First-principles data

ScWN3 [P21/m]; r2SCAN; gap slope with pressure: -7.6 meV/GPa; calculated gap slope with log volume: 1.06 eV; calculated least direct gap slope with log volume: -1.90 eV; hydrostatic bulk modulus: 140 GPa
hexagonal gallium telluride [#194]; r2SCAN+rVV10; gap slope with pressure: -230 meV/GPa; calculated gap slope with log volume: 5.24 eV; calculated least direct gap slope with log volume: 0.55 eV; hydrostatic bulk modulus: 22.8 GPa [expt.: GaTe (C2/m): bulk modulus 36.1 GPa (high-pressure diffraction)]
Ag4MnGe2S7 [Cc]; r2SCAN; gap slope with pressure: 53.0 meV/GPa; calculated gap slope with log volume: -2.90 eV; calculated least direct gap slope with log volume: -2.90 eV; log moment slope with log volume: 0.04; hydrostatic bulk modulus: 54.7 GPa
monazite-type terbium phosphate; r2SCAN (remark: 4f levels left out); gap slope with pressure: 25.9 meV/GPa; calculated gap slope with log volume: -3.58 eV; calculated least direct gap slope with log volume: -4.03 eV; hydrostatic bulk modulus: 138 GPa
alpha-TeO2 [P41212]; r2SCAN; gap slope with pressure: 25.4 meV/GPa; calculated gap slope with log volume: -1.01 eV; calculated least direct gap slope with log volume: -1.25 eV; hydrostatic bulk modulus: 39.6 GPa [expt.: bulk modulus 43.7 GPa (paratellurite, 298 K, adiabatic)]
magnesium copper phosphide MgCuP [#186]; r2SCAN; gap slope with pressure: 26.5 meV/GPa; calculated gap slope with log volume: -2.48 eV; calculated least direct gap slope with log volume: -6.00 eV; hydrostatic bulk modulus: 93.5 GPa
NiTi(PO4)2 [#146]; r2SCAN+U; gap slope with pressure: 3.7 meV/GPa; calculated gap slope with log volume: -0.53 eV; calculated least direct gap slope with log volume: -0.54 eV; log moment slope with log volume: -0.03; hydrostatic bulk modulus: 142 GPa
β-CsBiS2 [P21/c]; r2SCAN+rVV10; gap slope with pressure: 22.4 meV/GPa; calculated gap slope with log volume: -0.46 eV; calculated least direct gap slope with log volume: -1.23 eV; hydrostatic bulk modulus: 20.6 GPa